Computed values

formula	space group	system	theory	result	experiment
Br4 Cl2 Mn1 Tl2	I4/mmm	-	DFT-HSE06	largest magnitude of the magnetisation integrated over one Mn-centred atomic sphere 3.32 μB	-
inverse perovskite Ca3SnN	-	-	DFT-r2SCAN	ε″ (interband, 3 eV) 4.9; ε″ (interband, 5 eV) 5.4	-
Au3 Mg4 Sn1	R-3m	-	DFT-r2SCAN	Drude plasma energy ħΩ_p 7.64 eV; root mean square (RMS) electron velocity on the Fermi surface 12.5 ×10⁵ m/s; interconnect figure of merit ρλ 11.0 ×10⁻¹⁶ Ω m²; ħω_p,min 7.47 eV; maximum plasma frequency 7.96 eV; resistivity–mean free path product along the best axis 10.3 ×10⁻¹⁶ Ω m²	-
Hf3 Ni12 Zn1	P4/mmm	-	DFT-r2SCAN	DOS(EF) 0.26 per eV per atom	-
LaPt2B2C	I4/mmm	-	DFT-r2SCAN	CIE 1976 lightness 71; a* coordinate in CIELAB color space 0.00; CIELAB yellow-blue coordinate b* 5; chroma C* 5	-
Ca2 Rh2 Sn3	C2/m	-	DFT-r2SCAN	electric field gradient Vzz at Ca -3.06 ×10²¹ V/m²; EFG asymmetry parameter η at the Ca site 0.38; Ca quadrupolar coupling magnitude 3.02 MHz; max. NQR freq. (Ca) 0.637 MHz; electric field gradient Vzz at Rh 3.04 ×10²¹ V/m²; EFG asymmetry parameter η at the Rh site 0.61	-
Ce1 O1 S1	P4/nmm	-	DFT-r2SCAN	cell volume per atom 17 A^3/atom	-
Sc6 Se3 Si2 Sn1	C2/m	-	DFT-r2SCAN	Fermi-level DOS projected onto Sc 3d orbitals (per eV per Sc atom) 0.31; Fermi-level DOS projected onto Sn 5s orbitals (per eV per Sn atom) 0.001; Fermi-level DOS projected onto Sn 5p orbitals (per eV per Sn atom) 0.36; Fermi-level DOS projected onto Si 3p orbitals (per eV per Si atom) 0.15; Fermi-level DOS projected onto Se 4p orbitals (per eV per Se atom) 0.044	-
Rh4Sn3P	Pm	-	DFT-r2SCAN	n(Rh 4d) per atom summed over filled states 8.4; barycentre of the filled part of the Rh 4d band referenced to the Fermi energy -2.62 eV; n(Sn 5s) per atom summed over filled states 1.4; barycentre of the filled part of the Sn 5s band referenced to the Fermi energy -7.74 eV; n(Sn 5p) per atom summed over filled states 2.5; barycentre of the filled part of the Sn 5p band referenced to the Fermi energy -3.41 eV	-
Co1 Cr1 Ge1	P63/mmc	-	DFT-r2SCAN	Fermi-level DOS projected onto Cr 3d orbitals (per eV per Cr atom) 0.67; Fermi-level DOS projected onto Co 3d orbitals (per eV per Co atom) 1.06; Fermi-level DOS projected onto Ge 4s orbitals (per eV per Ge atom) 0.037; Fermi-level DOS projected onto Ge 4p orbitals (per eV per Ge atom) 0.26	-
Ca3Zn2Sn7	P2/m	-	DFT-r2SCAN	average Bader volume of Ca 15.9 Å3; average Bader volume of Zn 19.6 Å3; average Bader volume of Sn 32.8 Å3	-
Ca1 Ir1 Sn3	I4mm	recoil-free γ-ray resonance absorption by tin-119	DFT-r2SCAN	site-averaged isomer shift δIS (CaSnO3 or SnO2 reference) 2.05 mm/s	-
C3 Hf2 Ti2	C2/m	-	DFT-r2SCAN	electric field gradient Vzz at Hf 19.3 ×10²¹ V/m²; EFG asymmetry parameter η at the Hf site 0.05; Hf quadrupolar coupling magnitude 1573 MHz; max. NQR freq. (Hf) 337 MHz; electric field gradient Vzz at Ti -5.88 ×10²¹ V/m²; EFG asymmetry parameter η at the Ti site 0.39	-
Cu1 Hf1 Mn1 S4	Imma	-	DFT-r2SCAN	average Bader volume of Cu 13.9 Å3; average Bader volume of Mn 10.4 Å3; average Bader volume of Hf 12.0 Å3; average Bader volume of S 24.3 Å3	-
NaAlMo2O8	C2/c	-	DFT-r2SCAN	cell volume per atom 14 A^3/atom	volume 14.07 Å³/atom (diffraction)
Ga3 Nb1	I4/mmm	-	DFT-r2SCAN	Fermi-level DOS projected onto Nb 4d orbitals (per eV per Nb atom) 0.49; Fermi-level DOS projected onto Ga 4s orbitals (per eV per Ga atom) 0.003; Fermi-level DOS projected onto Ga 4p orbitals (per eV per Ga atom) 0.026	-